Computed values

Task: estimate the WC result for tetragonal FeAl4 (#87).
Answer: calculated band-gap energy 0.0 eV

Task: estimate the vdW-DF result for monoclinic Hf3ZrS6Se2 (#12).
Answer: calculated band-gap energy 0.7 eV

Q: What does HSE06 give for cubic PdPt3In4 (#229) (uniaxial strain ε = -0.75% along [110])?
A: The calculated band-gap energy is 0.0 eV.

Task: estimate the DD-r2SCANH result for CsRbVF2Br4 (I-4m2).
Answer: calculated band-gap energy 4.3 eV

Task: estimate the HSE06 result for tetragonal Pb3BeS4 (#123).
Answer: calculated band-gap energy 0.8 eV

Task: estimate the HSE06 result for monoclinic Ag2HfS2Se (#12) (uniaxial strain ε = -2% along [010]).
Answer: calculated band-gap energy 1.9 eV

Task: estimate the QSGW result for chalcopyrite magnesium silicon diphosphide (#122).
Answer: calculated band-gap energy 2.2 eV
When MgSiP2 (I-42d) is measured, the band gap is 2.34 eV (chalcopyrite, UV-vis-NIR transmittance).

Q: What does GW (G0W0@PBE) give for CdTiO3 (Pnma) (+1.6% uniaxial strain along [001])?
A: The calculated band-gap energy is 3.5 eV.
Experimentally, unstrained CdTiO3 (Pnma) has a band gap of 2.8 eV (powder, diffuse reflectance).

Q: What does LDA give for tetragonal CuGaSb (#107)?
A: The calculated band-gap energy is 0.0 eV.

Q: What does SCAN+rVV10 give for orthorhombic MgCd3S3Se (#47)?
A: The calculated band-gap energy is 0.3 eV.

Q: What does PBEsol give for monoclinic Ba3Sr2CaPd3Ag3 (#5)?
A: The calculated band-gap energy is 0.0 eV.

Task: estimate the PBEsol result for orthorhombic CrWN2 (#25) ((001) biaxial strain, ε = -1.6%).
Answer: calculated band-gap energy 0.0 eV

Q: What does GW (G0W0@PBE) give for Sc6TeO12 (R-3)?
A: The calculated band-gap energy is 5.8 eV.

Q: What does HSE06 give for orthorhombic diyttrium trisulfide (#70) ((001) biaxial strain, ε = +2%)?
A: The calculated band-gap energy is 2.8 eV.
Experimentally, unstrained Y2S3 (monoclinic, P21/m) has a band gap of 2.58 eV.

Task: estimate the HSE06 result for rhombohedral ZnGaSbS (#160).
Answer: calculated band-gap energy 0.6 eV

Task: estimate the N12-SX result for Cd3Hg2Se5 (Imm2).
Answer: calculated band-gap energy 0.7 eV